Computed values

r2SCAN+rVV10 gives tetragonal BaSr2La3Te6 [P-4m2, No. 115] a shear modulus of 25 GPa and a Young's modulus of 64 GPa.

HSE06 hybrid DFT predicts that kesterite Cu2BeSnS4 has an energy of formation of -0.63 eV/atom.

r2SCAN+U+rVV10 predicts that monoclinic Cu4Al5Si4O18 [Pm, No. 6] (remark: the magnetic order is undecided) has a net moment of 0.03 μB/atom.

r2SCAN meta-GGA gives the trigonal NaRhS2(0001) surface [P-3m1, No. 164] a surface energy of 0.73 J/m2.

r2SCAN+rVV10 predicts that orthorhombic Cd2ZnS3 [Cmc21, No. 36] has a density of 4.66 g/cm³, an energy above competing phases of 3 meV/atom and a cohesive energy of 3.09 eV/atom.

r2SCAN meta-GGA gives the rhombohedral KSc(CO3)2(01-12) surface [R-3, No. 148] a surface energy of 0.49 J/m2.

r2SCAN meta-GGA gives monoclinic Sr2(AsO4)Cl [P21/c, No. 14] a bulk modulus of 31 GPa.

r2SCAN+rVV10 gives tetragonal GaGe3 [I-42d, No. 122] a shear modulus of 16 GPa and a Young's modulus of 45 GPa.

r2SCAN+rVV10 predicts that triclinic Ca2Y2HfSi3O13 [P-1, No. 2] has an energy above competing phases of 8 meV/atom.

r2SCAN meta-GGA gives tetragonal K3VO4 [I-42m, No. 121] a calculated band gap of 4.19 eV.

G0W0 from r2SCAN (with r2SCAN's spin-orbit coupling added) predicts that monoclinic Pb2As2O7 [C2, No. 5] has a calculated least direct gap by G0W0 with spin-orbit coupling of 4.28 eV and a calculated excess of the least direct gap over the band gap by G0W0 with spin-orbit coupling of 0.06 eV.

r2SCAN meta-GGA predicts that the rhombohedral Zn2GeO4(11-20) surface [R-3, No. 148] has a surface energy of 1.04 J/m2.

HSE06 hybrid DFT predicts that Sm2TiO5 [Pnma] has a static permittivity of 15.1.

HSE06 hybrid DFT predicts that delafossite AgScO2 [R-3m] has a volume of 13.8 Å³/atom.

r2SCAN meta-GGA predicts that rhombohedral CsY2Au7 [R-3m, No. 166] has a volume of 27.9 Å³/atom.

r2SCAN+rVV10 gives BaCu2Te2 [I4/mmm] a net moment of 0.00 μB/atom.

r2SCANh gives triclinic Ag16Cd8PtGe7S32 [P1, No. 1] a volume of 22.9 Å³/atom.

r2SCAN+rVV10 gives hexagonal Rb5AgP2 [P63/mmc, No. 194] a volume of 35.9 Å³/atom.

r2SCAN meta-GGA gives tetragonal Ag4PbMg7Ga4Se16 [P-4, No. 81] a volume of 26.3 Å³/atom.

r2SCAN meta-GGA predicts that orthorhombic Th2MoTc2CoSi4 [Ibam, No. 72] (remark: the magnetic order is undecided) has a largest atomic moment of 0.32 μB, a magnetisation of 0.08 T, a size of the spin polarisation at Fermi level of 32 % and a lead of parallel spins over the best other order of 1 meV per magnetic atom.

HSE06 hybrid DFT predicts that Cs2AgBiBr6 [Fm-3m] has a calculated least direct gap of 3.20 eV and a calculated band gap with spin-orbit coupling of 1.75 eV. Measurements on it find a band gap of 2.02 eV. Measurements on Cs2AgBiBr6 (Fm-3m) find a smallest direct gap of 2.5 eV (film, optical absorption).

HSE06 hybrid DFT gives Ac3Si6N11 [P-421m] a calculated band gap of 4.37 eV.

HSE06 hybrid DFT predicts that orthorhombic CsZr6BCl14 [Cmce, No. 64] has a calculated least direct gap of 1.88 eV.

r2SCAN meta-GGA gives orthorhombic LaTa8C8 [Cmmm, No. 65] a bulk modulus of 167 GPa.

r2SCAN meta-GGA predicts that orthorhombic Al4Ge3O12 [P21212, No. 18] has an energy of formation of -2.57 eV/atom.

r2SCAN meta-GGA predicts that Cu2CdO4 [Fddd] has a volume of 11.9 Å³/atom.

DFT (PBEsol) gives hexagonal YNi2Zn3 [P6/mmm, No. 191] a net moment of 0.00 μB/atom.

r2SCAN meta-GGA gives MnIr4Ga3 [Im-3m] a shear modulus of 106 GPa and a Young's modulus of 279 GPa.

r2SCAN+rVV10 predicts that the monoclinic Sr3BrCl5(11-1) surface [C2/m, No. 12] has a surface energy of 0.36 J/m2.

r2SCAN meta-GGA predicts that rhombohedral Zn5Ga2O8 [R3m, No. 160] has an energy of formation of -1.76 eV/atom.

r2SCAN+rVV10 predicts that monoclinic HgGaS2Cl [P21, No. 4] has a volume of 23.8 Å³/atom.

r2SCAN+rVV10 predicts that the cubic Pt21As8(210) surface [Fm-3m, No. 225] (remark: perhaps lowered by a distortion) has a surface energy of 0.72 J/m2.